r2SCAN+rVV10 predicts that Be<sub>2</sub>ZnSe<sub>3</sub> in #156 has a volume of 18.8 Å³/atom. r2SCAN gives SnY<sub>3</sub>LaSb<sub>3</sub> in #221 a volume of 31.4 Å³/atom. r2SCAN predicts that Zr<sub>4</sub>O<sub>5</sub>N<sub>2</sub> in #15 has a volume of 12.4 Å³/atom. r2SCAN predicts that Mo<sub>2</sub>FeBa<sub>3</sub>O<sub>9</sub> in #123 has a volume of 13.2 Å³/atom. r2SCAN gives Sr7CaIr2O12 in R32 a volume of 14.6 Å³/atom. r2SCAN+rVV10 gives arsenopyrite-type FeAsSe a volume of 15.5 Å³/atom. HSEsol predicts that Ge<sub>15</sub>Si<sub>3</sub>Se<sub>28</sub>S<sub>8</sub> in #25 has a volume of 24.7 Å³/atom. r2SCAN+U predicts that Y3CuO6 in P-1 has a volume of 12.9 Å³/atom. r2SCAN gives CuFe<sub>2</sub> in #139 a volume of 11.9 Å³/atom. r2SCAN+rVV10 gives Be<sub>4</sub>TeSe<sub>3</sub> in #121 a volume of 18.3 Å³/atom. r2SCAN gives Mn<sub>2</sub>BaGe<sub>2</sub> in #139 a volume of 21.9 Å³/atom. r2SCAN predicts that Zr<sub>2</sub>S<sub>3</sub>Cl in #166 has a volume of 23.4 Å³/atom. HSE06 predicts that BiCuTeSe in R3m has a volume of 27.8 Å³/atom. r2SCAN gives stannous sulfate in #62 a volume of 14.9 Å³/atom. As measured, it has a volume of 13.87 Å³/atom (diffraction). PBEsol predicts that Ti<sub>7</sub>Mg<sub>14</sub>O<sub>12</sub>N<sub>9</sub> in #164 has a volume of 9.4 Å³/atom. PBE0 gives NdOCl in P4/nmm a volume of 18.6 Å³/atom. When it is measured, the volume is 18.25 Å³/atom (diffraction). r2SCAN predicts that NiCo<sub>2</sub>Fe<sub>3</sub>Si<sub>2</sub> in #38 has a volume of 11.2 Å³/atom. r2SCAN predicts that Re<sub>2</sub>WC in #187 has a volume of 12.7 Å³/atom. r2SCAN predicts that Ti<sub>2</sub>LuLiO<sub>6</sub> in #146 has a volume of 11.1 Å³/atom. r2SCAN gives IrPS in Pca21 a volume of 15.2 Å³/atom. r2SCAN+rVV10 predicts that Ge<sub>10</sub>Se<sub>3</sub> in #204 has a volume of 22.9 Å³/atom. r2SCAN+rVV10 predicts that In<sub>2</sub>TlI<sub>3</sub> in #164 has a volume of 36.5 Å³/atom. r2SCAN gives In<sub>3</sub>Mg<sub>2</sub>Li<sub>3</sub> in #115 a volume of 20.4 Å³/atom. r2SCAN+rVV10 gives SnMgCs<sub>2</sub>Te<sub>4</sub> in #15 a volume of 42.6 Å³/atom. r2SCAN+rVV10 gives HfZnLuN<sub>3</sub> in #186 a volume of 12.4 Å³/atom. r2SCAN+D4 gives TiO<sub>4</sub>Se in #12 a volume of 13.4 Å³/atom. PBEsol predicts that Sc<sub>3</sub>Lu<sub>2</sub>Ge<sub>3</sub> in #193 has a volume of 20.8 Å³/atom. r2SCAN gives PtPdLi<sub>2</sub> in #187 a volume of 13.6 Å³/atom. HSE06 gives SiTe2O8 in C2 a volume of 12.4 Å³/atom. r2SCAN predicts that PtCoAgO<sub>4</sub> in #74 has a volume of 11.4 Å³/atom. r2SCAN predicts that ZrYN<sub>2</sub> in #166 has a volume of 13.2 Å³/atom. r2SCAN gives indium(III) bromide in #147 a volume of 31.5 Å³/atom. Experimentally, InBr3 (C2/m) has a volume of 30.33 Å³/atom (diffraction).